3R graphite (C), 1.5 GPa | optPBE-vdW | calculated E_gap: 0.00 eV; vs observed: C (diamond, Fd-3m) at ambient pressure: band gap 5.45 eV
PdPt3Ag2S6 (C2/m) | hybrid DFT (HSE06) | ω_max(Γ) of the simulation cell: 367.4 1/cm | mixing energy relative to Pd2AgS3 and Pt2AgS3 in the P-3m1 structure: -8.899 meV/atom
Ti5Nb (P6/mmm) | DFT (r2SCAN) | calculated E_gap: 0.00 eV
GeSbO2I (I4mm) | mTASK | calculated smallest valence-to-conduction band gap at the same k-point: 3.035 eV
Zr3CdC (Pm-3m) | DFT-PBEsol | intrinsic resistivity at 300 K: 32.7 μΩ cm
NaAlP2Se3S3 (P1) | rVV10 | bulk modulus: 28 GPa
Cd4Se3S (P-43m) | hybrid DFT (HSE06) | calculated E_gap: 1.61 eV
NaLiTeO4 (I-4) | MACE-MPA-0 (machine-learned potential) (remark: doubtful: it relaxed to a cell whose proportions differ from the given one's by over 8%) | volume per atom: 17.1 Å3/atom
CdZn3Se3Te (Cm), uniaxial strain ∥ [001]: -1.5% | hybrid DFT (HSE06) | volume per atom: 25.8 Å3/atom
CsKWO2F4 (Cm) | DFT-PBEsol | volume per atom: 18.1 Å3/atom
VPt (P4/mmm), +1% biaxial strain in the (001) plane | r2SCAN-L | density of states within about 0.2 eV of the Fermi energy: 0.790 states/eV per atom | mean Fermi velocity ⟨v_F⟩: 3.999 10⁵ m/s | E_strain: 4.186 meV/atom | mean in-plane stress σ_∥ (positive = tensile): 4.627 GPa
Mg3HgZn4S8 (P3m1) | DFT-PBEsol (remark: without LO-TO splitting) | top zone-centre optical mode: 402 1/cm
InGa4P2Sb3 (R3m) | DFT-PBEsol | volume per atom: 26.1 Å3/atom
CaO2 (Cmcm), +3% biaxial strain in the (001) plane | HSEsol | calculated E_gap: 4.26 eV
CdGa2S4 (I-4), on the lattice of CoGa2S4 | DFT (LDA) | calculated E_gap: 2.16 eV; vs observed: unstrained CdGa2S4 (I-4): band gap 3.44 eV (single crystal, photoelectric measurements)
KAlGeO4 (I-4) | DFT (r2SCAN) | static dielectric constant ε_0: 5.5
Ca6Mg2O (Fm-3m) | PET-OMAD-S (machine-learned potential) | G_H: 12.48 GPa | E_Hill: 32.52 GPa | elastic stiffness constant C11: 34.10 GPa | elastic stiffness constant C12: 24.13 GPa | elastic stiffness constant C44: 22.67 GPa | polycrystalline Poisson's ratio ν (Hill average): 0.303
AsP (P-3m1), at 6 GPa | vdW-DF-C09 | calculated E_gap: 0.00 eV; vs observed: P0.5As0.5 (alloy, Cmce) at ambient pressure: band gap 0.26 eV (absorption edge from polarised infrared reflection)
Mg2Cd4S3Se3 (P3m1), 3 GPa | DFT-PBEsol | volume per atom: 24.4 Å3/atom
ThSi2-type YSi2 (I41/amd), +1.5% biaxial strain in the (001) plane | PET-OMat-S (machine-learned potential) | volume per atom: 19.4 Å3/atom; vs observed: unstrained YSi2 (P6/mmm): volume 17.71 Å³/atom (diffraction)
MgCd2ZnSe4 (Pmm2) | PET-MAD-S 1.6+D3(BJ) (machine-learned potential) (remark: without LO-TO splitting) | top zone-centre optical mode: 293 1/cm
TaNb2W2Ru (Cmmm) | PET-OMAD-S (machine-learned potential) (remark: without LO-TO splitting) | top zone-centre optical mode: 223 1/cm
BeZnPbSiAs4 (I-4), in the unit cell of BeZnGeSiAs4 | DFT (r2SCAN) | density of states within about 0.2 eV of the Fermi energy: 0.014 states/eV per atom
cubic spinel CdIn2O4, under biaxial strain of -2.4% in the (111) plane | hybrid DFT (HSE06) | volume per atom: 13.5 Å3/atom; vs observed: unstrained CdIn2O4 (Fd-3m): volume 13.75 Å³/atom (diffraction)